Simulation summary

crystal  space group  measured  functional  remark  result
LaNi2Al9  I4_1/amd, No. 141  -  DFT-r2SCAN  -  permittivity at 633 nm (ε1) -7.2; permittivity at 633 nm (ε2) 28
K2CaSnBr6  R3  -  r²SCAN+rVV10  -  calculated least direct gap 3.63 eV; calculated band gap with spin-orbit coupling 3.47 eV
Na4RaSb2  R-3m  -  r²SCAN+rVV10  -  electron effective mass 0.14 m_e
MgHfPdCu  F-43m, No. 216  -  DFT-r2SCAN  -  states at the Fermi level 0.58 per eV per atom
AgPdTe  P4/nmm  -  DFT-r2SCAN  -  volume 20.6 Å³/atom
CaTeF6  C2/m, No. 12  -  r²SCAN shifted to the HSE06 gap  -  refractive index at long wavelengths 1.52; electronic permittivity 2.32; refractive index at 589 nm 1.55; birefringence at long wavelengths 0.001; birefringence at 589 nm 0.001; Abbe number 30
thallium tungstate  P-3m1, No. 164  -  DFT-r2SCAN  -  electron effective mass 1.10 m_e
CaCu2GeS4  I-42m, No. 121  -  r²SCAN shifted to the HSE06 gap  -  calculated onset above band gap 0.14 eV; onset of direct absorption at 10 per μm 3.11 eV; direct absorption at 589 nm 0.00 per μm; efficiency of an ideal solar cell 0.5 μm thick by direct absorption 8.9 %
CoRh3Ga2  P4/mmm, No. 123  -  DFT-r2SCAN  -  wavelength (dip in reflectance) 690 nm; reflectance (dip in reflectance) 50 %
Rb2Pt3CmS6  Fmmm, No. 69  -  r²SCAN+rVV10  -  volume 24.7 Å³/atom
C8H24N6NiO4  P-1, No. 2  volume = 8.43 Å³/atom (296 K, diffraction)  r²SCAN+rVV10  -  volume 7.9 Å³/atom
Ca3Pd4As4  Pmmm, No. 47  -  DFT-r2SCAN  -  mean interband ε2 from 800 to 2500 nm 22
Nb6RhSb  Pm-3, No. 200  -  DFT-r2SCAN  -  interband ε2 (3 eV) 17; interband ε2 (5 eV) 10
Li4MnPtO6  C2, No. 5  -  r²SCAN+U  -  electron effective mass 1.90 m_e
Sc3Cu8Zn  R3m, No. 160  -  DFT-r2SCAN  -  unscreened plasma energy of free electrons 3.53 eV; least unscreened plasma energy over polarisations 3.40 eV; lowest plasmon 12.28 eV; plasmonic quality −ε1/ε2 at 633 nm 0.24; sunlight absorbed by an opaque piece 36 %; daylight through a 10 nm film 27 %
RbPrSe2  R-3m  -  r²SCAN+rVV10  4f levels left out  gap slope with pressure -51.0 meV/GPa; calculated gap slope with log volume 1.93 eV; calculated least direct gap slope with log volume 2.13 eV; hydrostatic bulk modulus 37.8 GPa